In experiments on Sr2CuWO6 (I4/m), the volume is 12.32 Å³/atom (diffraction). When Sr2CuWO6 in I4/mmm is calculated with r2SCAN+U, the volume is 13 Å³ per atom. When Cm6OsBr10 in P-1 is calculated with r2SCAN+rVV10, the largest spin moment within a sphere is 6.82 μB. When LaRhAgGa2 in P4/nmm is calculated with DFT (r2SCAN), the interband ε2 (0.5 eV) is 75, the interband ε2 (0.75 eV) is 45, the interband ε2 (1 eV) is 37, the interband ε2 (1.25 eV) is 26, the interband ε2 (1.5 eV) is 25 and the interband ε2 (2 eV) is 15. We ran r2SCAN+rVV10 on OsF5 in P2_1/c and found that its energy above hull is 0.0 meV/atom, its cohesive energy is 4.12 eV/atom, its density is 6.09 g/cm³ and its formation energy with spin-orbit coupling is -1.948 eV/atom.